Computed values

Crystal, Symmetry, System, Theory, Remark, Result, experimental value
M-type LuTaO4, C2/c, "Hf substituting for Lu, 1 in 4", LDA, -, theoretical max. energy gap near E_F 3.657 eV; theoretical E_gap (HOMO-LUMO) 0.000 eV, -
S₄Se₆Sn₄Zr, P3m1, "point defect P_Se (site 4 of 6), sublattice concentration 1/18", DD-RSH-CAM, doubtful, theoretical max. energy gap near E_F 0.676 eV; cell spin magnetic moment 0.000 μB; highest spin magnetic moment among all atomic sites 0.000 μB, -
chalcopyrite-type CuN₂P, -, -, optB88-vdW, -, theoretical max. energy gap near E_F 2.007 eV; theoretical E_gap (HOMO-LUMO) 2.007 eV, -
GaMgN₃Sn, Cc, -, HSE06, -, theoretical max. energy gap near E_F 2.472 eV; theoretical E_gap (HOMO-LUMO) 2.472 eV, -
NaSrVF6, P312, "neutral F interstitial, 27-atom cell", HSE06, doubtful, theoretical max. energy gap near E_F 3.061 eV, -
MgCu2SiSe4, Pmn21, "Pd substituting for Cu, 1 in 8", PBEsol, -, theoretical max. energy gap near E_F 0.705 eV; theoretical E_gap (HOMO-LUMO) 0.000 eV, -
Ruddlesden–Popper Sr3Ti2O7, I4/mmm, "Mo substituting for Ti, 1 in 4", PBEsol, "doubtful: the moment doesn't fit the electron count, so bands are partly filled on this k-mesh", theoretical max. energy gap near E_F 1.283 eV; theoretical E_gap (HOMO-LUMO) 0.000 eV, "undoped Sr3Ti2O7 (I4/mmm): band gap 3.44 eV (powder, 295 K, diffuse reflectance)"
Cd₂InNaS₄, I4̄2m, "point defect Na_In⁰, 32-atom supercell", HSE06, -, theoretical max. energy gap near E_F 2.439 eV; theoretical E_gap (HOMO-LUMO) 0.000 eV, -
CNa₂S₃, C2/c, "point defect Mg_Na, sublattice concentration 1/12", HSE06, -, theoretical max. energy gap near E_F 2.105 eV; theoretical E_gap (HOMO-LUMO) 0.000 eV, -
PtS₃Se₅Sn₃, P3m1, "point defect Bi_Pt, sublattice concentration 1/4", HSE06, doubtful, theoretical max. energy gap near E_F 0.361 eV; cell spin magnetic moment 0.500 μB; highest spin magnetic moment among all atomic sites 0.061 μB, -
Cd5Se2Te3, Imm2, "neutral Te vacancy (site 2 of 2), 30-atom cell", TASK, -, theoretical max. energy gap near E_F 2.041 eV; theoretical E_gap (HOMO-LUMO) 2.041 eV, undoped CdSe0.4Te0.6 (alloy): band gap 1.32 eV (minimum of gap versus composition)
Cd₄S₃Te₃Zn₂, P1, "point defect v_Cd⁰ (site 2 of 4), 24-atom supercell", HSE06, "doubtful: the run may have ended in a false, metastable or unconverged electronic or spin state", theoretical max. energy gap near E_F 1.082 eV; theoretical E_gap (HOMO-LUMO) 0.000 eV, -
As₂Ga₃P, C222₁, "point defect As_P⁰, 24-atom supercell", HISS, -, theoretical max. energy gap near E_F 2.177 eV; theoretical E_gap (HOMO-LUMO) 2.177 eV, -
Ni2GeO4, Fd-3m, "Li substituting for Ni, 1 in 8", HSE06, -, theoretical max. energy gap near E_F 2.095 eV; theoretical E_gap (HOMO-LUMO) 0.000 eV; cell spin magnetic moment 13 μB; highest spin magnetic moment among all atomic sites 1.703 μB, -
3R-CuInO₂, -, "point defect Ag_In, sublattice concentration 1/7", revPBE0, -, theoretical max. energy gap near E_F 1.260 eV; theoretical E_gap (HOMO-LUMO) 1.192 eV; cell spin magnetic moment 2 μB; highest spin magnetic moment among all atomic sites 0.545 μB, -
La₄O₁₂Ti₃, R3̄, -, HSE06, -, theoretical max. energy gap near E_F 4.649 eV; theoretical E_gap (HOMO-LUMO) 4.649 eV, "band gap 3.9 eV (powder, diffuse reflectance)"